Simulation summary

Task: estimate the r2SCAN result for Ga3O7P (R3m).
Answer: average volume per atom 11.1 Å³ per atom
When it is measured, the volume is 10.98 Å³/atom (293 K, diffraction).

Q: What does r2SCAN+rVV10 give for the Mn3Ga(001) (I4/mmm)/FePt(001) (P4/mmm) interface, fit 2?
A: The ideal work of separation (W_sep) is 5.24 J/m², the shortest film–substrate distance is 2.61 angstrom and the Φ(Mn3Ga) − Φ(FePt) is -0.283 eV.

Q: What does r2SCAN+rVV10 with HSE06 band edges give for Ir(111) (Fm-3m) on GaAs(111)B (F-43m), fit 2 (remark: this method failed a lab check: a barrier's change between two metals on one substrate)?
A: The Schottky barrier to the conduction band is 0.604 eV and the Schottky barrier to the valence band is 0.702 eV.
As measured, Ir on GaAs has a Schottky barrier for electrons of 0.91 eV (300 K, n-type, highest reported value).

Task: estimate the r2SCAN result for C2SSc4 (Cmcm).
Answer: E_f -1.09 eV per atom

Task: estimate the r2SCAN+rVV10 result for monolayer PtSeTe stacked on monolayer PtTeS (remark: unreliable, as it has next to no gap).
Answer: adhesion energy 16.2 meV/Å^2, interlayer distance 3.41 angstrom and interfacial dipole shift -0.560 eV

Task: estimate the r2SCAN result for Sc2Pd3 (Cmcm).
Answer: bulk elastic modulus 126 GPa

Task: estimate the r2SCAN+rVV10 with HSE06 band edges result for Pm-3m CsBr(110) on Pm-3m BaSnO3(100).
Answer: valence band lineup (CsBr measured from BaSnO3) -0.308 eV and conduction band lineup (CsBr measured from BaSnO3) 2.67 eV

Q: What does r2SCAN+rVV10 with HSE06 band edges give for Ba2BiSbO6(10-14) (R-3)/CuInS2(101) (I-42d)?
A: The valence band lineup (Ba2BiSbO6 measured from CuInS2) is -0.988 eV and the conduction band lineup (Ba2BiSbO6 measured from CuInS2) is 0.525 eV.

Task: estimate the r2SCAN+rVV10 result for the ZrSi2(001) (Cmcm)/ZrSiO4(110) (I41/amd) interface (remark: this method failed a lab check: work of separation).
Answer: ideal work of separation (W_sep) 0.981 J/m²

Task: estimate the HSE06 with r2SCAN's spin-orbit shift result for monolayer MgCl2 stacked on monolayer WSe2.
Answer: calculated Eg(WSe2) 1.72 eV and calculated Eg(MgCl2) 7.44 eV

Task: estimate the r2SCAN+rVV10 with HSE06 band edges result for 1L-ZrSe3 contacted by TiTe2 (remark: this method failed a lab check: a barrier's change between two contacts, against spectra).
Answer: Schottky barrier to the conduction band 0.455 eV and Schottky barrier to the valence band 0.769 eV

Task: estimate the r2SCAN+U result for CaNi4O8 (R-3m).
Answer: volumetric mass density 4.32 g/cm^3 and formation energy with respect to competing phases 24 meV per atom